Simulation summary

Calculations on BaPbZr2O6 (P4/mmm) (-3% uniaxial strain along [110]) with DFT (LDA) yield a mean strain normal to the load axis of 0.911 %. Calculations on Na2TaNbO6 (P4/m) with MACE-MPA-0 (machine-learned potential) (remark: without LO-TO splitting) yield a highest Γ-point phonon frequency of 880 cm⁻¹. With rigid-ion Morse (force field), we obtain for SnGeTi₂O₈ (Pmmm) (-0.8% strain applied along the [001] axis) a volume per atom of 10.5 Å^3/atom. Calculations on SiGe (Cm) with DFT (PBEsol) yield a bulk modulus B of 81 GPa. With vdW-DF, we obtain for B2NP (P-6m2) (at 3 GPa) a volume per atom of 13.0 Å^3/atom. With MACE-MPA-0 (machine-learned potential), we obtain for SrGa₂TiO₆ (P4/mmm) a lowest zone-center optical phonon frequency (negative if imaginary) of -316.2 cm⁻¹. Calculations on Sn₄Si₄C₅Ge₃ (P3m1) with rev-vdW-DF2 yield a volume per atom of 17.4 Å^3/atom. With DFT (PBE), we obtain for corundum-type indium sesquioxide (R-3c) (remark: doubtful: it includes the strain energy of another functional's geometry) a total energy with respect to the Ia-3 structure of 29.44 meV per atom. With PBE+D3(BJ), we obtain for BaSiN2 (R3m) (on the lattice of PbSiN2) (remark: doubtful) a mean high-frequency relative permittivity of 8.623 and a n∞ (orientational average) of 2.937. Calculations on NiCu (Cmmm) with vdW-DF-C09 (remark: doubtful: it includes the strain energy of another functional's geometry) yield a formation energy of 0.06 eV/atom. When unstrained GeO2 (rutile, P42/mnm) is measured, the band gap is 4.6 eV (single crystal, spectroscopic ellipsometry). With GW (G0W0 from PBEsol), we obtain for rutile germanium oxide ((001) in-plane biaxial strain of -0.5%) a calculated electronic band gap of 3.73 eV. With LAK, we obtain for NaMnVF₆ (P4₂nm) ((001) in-plane biaxial strain of -0.5%) a net magnetic moment μ of 0.78 μ_B/atom. With DFT (PBE), we obtain for SrPbRu₂O₆ (I-42m) ((001) in-plane biaxial strain of +0.5%) a volume per atom of 12.6 Å^3/atom. With EAM (force field), we obtain for FeCo₃Ni₂ (P3m1) a bulk modulus B of 164 GPa. With r2SCAN+D3(BJ), we obtain for Zr₃Se₂S₄ (P-1) ((001) in-plane biaxial strain of +1%) a hole eff. mass (directional harmonic avg.) of 0.736 m0, a strain energy Es of 2.155 meV per atom and an average in-plane stress (σxx + σyy)/2 (tensile > 0) of 1.494 GPa. Calculations on a freestanding sheet of ZrVSe₂Te₂ (under an in-plane biaxial strain of +1.6%) with PW91 yield a net magnetic moment μ of 0.22 μ_B/atom. Calculations on lautite (CuAsS) ((001) in-plane biaxial strain of +1%) with DFT (LDA) yield a calculated electronic band gap of 0.00 eV. Calculations on Zr3Si3N8 (P-6) with hybrid DFT (HSE06) yield a calculated electronic band gap of 3.27 eV. When ZrO2 (tetragonal, P42/nmc) is measured, the smallest direct gap is 5.87 eV (film, nanostructure, 5 nm layers in Al2O3 nanolaminate, Al2O3 absorption subtracted, optical transmission and reflection). Calculations on ZrO2 (P42/nmc) (+1% uniaxial strain along [001]) with GW (G0W0 from PBE) yield a calculated Eg^dir of 5.694 eV. With Stillinger-Weber (force field), we obtain for Cd₅Hg₂SeTe₆ (Imm2) a volume per atom of 32.9 Å^3/atom. Experiment gives unstrained NiF2 (P42/mnm) a band gap of 9.0 eV. Calculations on rutile NiF2 (P42/mnm) (-2.4% biaxial strain in the (001) plane) with PBE+U yield a calculated electronic band gap of 5.46 eV. Calculations on InGa₂AlO₆ (R3) (+1% strain applied along the [1-100] axis) with HSE06@PBE yield a calculated Eg^dir of 4.502 eV. With DFT (LDA), we obtain for W2SeTe3 (P-3m1) (P-3m1 order with 5% unlike pairs) (remark: doubtful: it includes the strain energy of another functional's geometry) an energy measured from that of the P3m1 ordering with an unlike-pair fraction of 20% of 1.643 meV per atom. Calculations on Ni2Tl3O4 (Fddd) with DFT (r2SCAN) yield a maximum spin magnetic moment on a single atom of 1.680 μB. Calculations on Ag₂ZnHgAs₂S₆ (P1) (lattice parameters set to Ag₂CdHgAs₂S₆ values) with DFT (PBEsol) (remark: doubtful) yield a hole eff. mass (directional harmonic avg.) of 0.698 m0. With DFT (PBE), we obtain for Ga₄C (P-43m) a formation energy of 0.50 eV/atom. Calculations on RuCo₂PtSi₈ (R3m) ((0001) in-plane biaxial strain of -2%) with SevenNet-0 (machine-learned potential) yield a strain energy Es of 3.468 meV per atom and an average in-plane stress (σxx + σyy)/2 (tensile > 0) of -2.109 GPa. With DFT (PBEsol), we obtain for Ag₂CuSn (I-4m2) a volume per atom of 16.8 Å^3/atom. Calculations on copper silver sulfide (P4/nmm) (+3.6% (100) biaxial strain, out-of-plane dimension fixed) with DFT (PBEsol) yield a mean nearest-neighbour (NN) spacing of 2.502 angstrom, a shortest Ag–neighbor distance in the first coordination shell of 2.660 angstrom and a longest Ag–neighbour distance in the first coordination sphere of 2.913 angstrom. With DFT (PBEsol), we obtain for CdZn₃S₃Se (Pm) ((001) in-plane biaxial strain of +1.5%) (remark: without LO-TO splitting) a highest Γ-point phonon frequency of 323 cm⁻¹. Experimentally, HfO2 (phase not stated) has a static permittivity of 25 (gate dielectric). Calculations on HfO2 (P42/nmc) (-1% biaxial strain in the (110) plane) with DFT (PBE) yield a static dielectric constant κ of 98.1. With PET-OMAD-S (machine-learned potential), we obtain for NbWC (P3m1) (-1% strain applied along the [11-20] axis) a strain energy Es of 1.297 meV per atom and a uniaxial stress (tension positive) of -3.144 GPa.